Cd5SeTe4 in I-4 was studied in DFT (PBEsol), where its cell volume per atom equals 33 Å^3/atom.

Within MS-PBEl, Mg2 Sc1 Y3 in No. 123 is found to have a heat of formation of -0.1 eV/atom.

Cu1 F1 Sr1 Te1 in No. 129 (under uniaxial strain of +2.4% in the [100] direction) was studied in r2SCAN meta-GGA, where its lattice constant c equals 9.058 Å, its mass density equals 5.924 g cm⁻³, its mean distance to the closest neighbouring atom equals 2.577 Å, its min. Cu–1NN distance equals 2.654 Å, its maximum first-shell bond length around copper equals 3.036 Å and its average Poisson strain equals -0.748 %. In experiments on unstrained Cu1 F1 Sr1 Te1 (P4/nmm), a = 4.247, c = 9.2 Å (diffraction cell quoted from ICSD entry 183708).

Bi1 O3 Sc1 in No. 9 (biaxially strained by -1.5% in the (001) plane) was studied in r2SCAN meta-GGA, where its cell volume per atom equals 13 Å^3/atom. In the lab, unstrained Bi1 O3 Sc1 (C2) shows a volume of 13.73 Å³/atom (diffraction).

Within RS-DDH, yavapaiite-type SrGeP2O8 in No. 12 (under uniaxial strain of -1% in the [010] direction) is found to have a calculated smallest valence-to-conduction band gap at the same k-point of 8.497 eV.

Within MACE-MPA-0 (machine-learned potential), Pb2CdSnSe4 in R3m (-0.8% uniaxial strain along [0001]) is found to have a lowest optical-branch frequency at the BZ center (negative for an imaginary mode) of 38.24 cm-1.

Within LAK, Al1 Cs1 Se3 in No. 9 (remark: doubtful: it includes the strain energy of another functional's geometry) is found to have a heat of formation of -1.1 eV/atom.

Within DFT-LDA, Cd2 O1 Se1 in No. 156 (at 1 GPa) (remark: without LO-TO splitting) is found to have a highest-frequency Γ mode without LO–TO splitting of 431 cm-1.